DFT results

1. RuNi (space group P4/mmm, no. 123), [100] axis strained uniaxially by -1.5%: DFT-PBEsol density of electronic states g(E) within roughly 0.2 eV on either side of the Fermi level 1.356 states/eV per atom, mean carrier speed at the Fermi energy 3.687 10⁵ m/s, strain energy per atom 2.700 meV per atom, uniaxial stress σ (positive in tension) -4.784 GPa
2. K$_{2}$Ge$_{2}$Si$_{2}$O$_{7}$ (space group P$\bar{3}$m1, no. 164): HSE06@PBE calculated minimum direct energy gap 4.846 eV
3. Rh$_{2}$NiCu$_{2}$Al$_{5}$ (space group C2/m, no. 12), [010] axis strained uniaxially by +0.8%: RPBE mean atomic volume 14.5 Å3/atom
4. tellurium (space group Pm$\bar{3}$m, no. 221): DFT (LDA) mean atomic volume 31.0 Å3/atom [measured: Te (P3121): volume = 33.94 Å³/atom (diffraction)]
5. Fe$_{4}$PtNi$_{5}$ (space group P2/m, no. 10), -1.5% equibiaxial strain in (100): DFT-PBE net magnetization 1.41 Bohr magnetons per atom
6. lithium oxide chloride (space group Pm$\bar{3}$m, no. 221), +2.25% equibiaxial strain in (111): DFT (LDA) direction-averaged optical dielectric constant 3.225
7. Rh$_{2}$Ni (space group P$\bar{3}$m1, no. 164): DFT-PBEsol lowest optical-branch frequency at the BZ center (negative for an imaginary mode) 117.3 cm^-1
8. epsilon-cobalt monosilicide: vdW-DF mean atomic volume 11.4 Å3/atom
9. Cs2LiScCl6 (space group R-3m), +1.2% biaxial strain in the (10-10) plane: DFT-PBEsol lattice constant a 7.189 angstrom, lattice parameter c 35.99 angstrom, crystallographic density D$_{x}$ 3.249 g/cm^3, avg. NN distance r$_{NN}$ 2.704 angstrom, minimum distance from Sc to its nearest neighbors 2.470 angstrom, first-shell Sc bond distance (max.) 2.482 angstrom [measured: unstrained Cs2LiScCl6 (12L, R-3m): a = 7.3, c = 36.01 Å (powder X-ray diffraction)]
10. CdHgO$_{2}$ (space group P4/mmm, no. 123), [100] axis strained uniaxially by +2.25%: SevenNet-l3i5 (machine-learned potential) strain energy per atom 1.865 meV per atom, uniaxial stress σ (positive in tension) 1.829 GPa
11. SnPbSi (space group Cm, no. 8): DFT-PBEsol (remark: doubtful: it includes the strain energy of another functional's geometry) ΔH$_{f}$ 0.30 eV/atom
12. SnCdTe$_{2}$ (space group R$\bar{3}$m, no. 166): DFT-PBEsol (remark: without LO-TO splitting) highest optical phonon frequency at Γ 125 cm^-1
13. IrNi2Si6 (space group I4/mmm): SevenNet-l3i5 (machine-learned potential) B$_{0}$ 166 GPa
14. SnSiO$_{4}$ (space group P2$_{1}$/c, no. 14), [100] axis strained uniaxially by -1%: HSE06@PBE calculated E$_{g}$ 4.04 eV
15. MnHgS2 (space group P3m1): DFT (LDA) (remark: not the ground state) net magnetization 1.24 Bohr magnetons per atom
16. VFe$_{4}$ (space group Fmmm, no. 69): DFT-PBEsol crystallographic density D$_{x}$ 8.174 g/cm^3, avg. NN distance r$_{NN}$ 2.423 angstrom, lattice constant a 2.855 angstrom, cell parameter along the b axis 3.948 angstrom, lattice parameter c 19.78 angstrom, average distance from the V site to its 8 nearest neighbors 2.449 angstrom
17. WMoTe$_{4}$ (space group P$\bar{3}$m1, no. 164), ε$_{biax}$ = +1.5% in the (0001) plane, all other strains zero: HSE06@PBE calculated E$_{g}$ 1.09 eV
18. ZrCuPb (space group P6$_{3}$/mmc, no. 194): DFT-PBE density of electronic states g(E) within roughly 0.2 eV on either side of the Fermi level 0.388 states/eV per atom
19. PdNi$_{6}$ (space group Immm, no. 71), ε$_{biax}$ = +1.6% in the (010) plane, all other strains zero: DFT-PBEsol net magnetization 0.60 Bohr magnetons per atom
20. L10 PdNi (space group P4/mmm): DFT-PBEsol mean atomic volume 12.6 Å3/atom
21. D0a MoNi$_{3}$: DFT (LDA) mean atomic volume 11.2 Å3/atom [measured: volume = 11.90 Å³/atom (diffraction)]
22. AlBNP (space group Cm, no. 8), [001] axis strained uniaxially by +0.5%: DFT-r2SCAN mean atomic volume 12.0 Å3/atom
23. Pb$_{2}$Ge$_{3}$Si$_{3}$ (space group Cm, no. 8): DFT-PBEsol ΔH$_{f}$ 0.20 eV/atom
24. InAl$_{3}$N$_{4}$ (space group P3m1, no. 156), under 15 GPa: DFT-PBEsol volumetric strain -6.962 %
25. Ti$_{3}$Ta$_{2}$Nb$_{3}$C$_{4}$ (space group P3m1, no. 156), +2.4% equibiaxial strain in (0001): PET-OMAD-S (machine-learned potential) strain energy per atom 17.92 meV per atom, average in-plane stress (σ$_{xx}$ + σ$_{yy}$)/2 (tensile > 0) 8.667 GPa
26. La$_{2}$TiGaO$_{6}$ (space group P4/mmm, no. 123): DFT-PBE (remark: doubtful) spin polarization near the Fermi level 56.56 %
27. KHgAs (space group P6$_{3}$/mmc, no. 194): WC calculated E$_{g}$ 0.00 eV [measured: band gap = 0.14 eV (single crystal, thermal activation fit of resistivity)]
28. zinc blende germanium carbide (space group F$\bar{4}$3m, no. 216), -0.75% equibiaxial strain in (110): GFN1-xTB (tight binding) directionally averaged hole effective mass (harmonic mean) 0.438 m₀, strain energy per atom 1.571 meV per atom, average in-plane stress (σ$_{xx}$ + σ$_{yy}$)/2 (tensile > 0) -2.737 GPa
29. cadmium(II) oxide (space group P4/nmm, no. 129): rev-vdW-DF2 lowest optical-branch frequency at the BZ center (negative for an imaginary mode) -220.6 cm^-1
30. In6PAs5 (space group Cm): DFT (LDA) (remark: doubtful: it includes the strain energy of another functional's geometry) ΔH$_{f}$ -0.20 eV/atom
31. TaNbN$_{2}$ (space group P$\bar{6}$, no. 174): PET-MAD-S 1.6 (machine-learned potential) B$_{0}$ 265 GPa
32. TiVO$_{4}$ (space group Cmmm, no. 65), -1.2% equibiaxial strain in (100): DFT (LDA) density of electronic states g(E) within roughly 0.2 eV on either side of the Fermi level 0.457 states/eV per atom, spin polarization near the Fermi level 91.73 %, largest single-site spin moment (m$_{max}$) 0.980 μB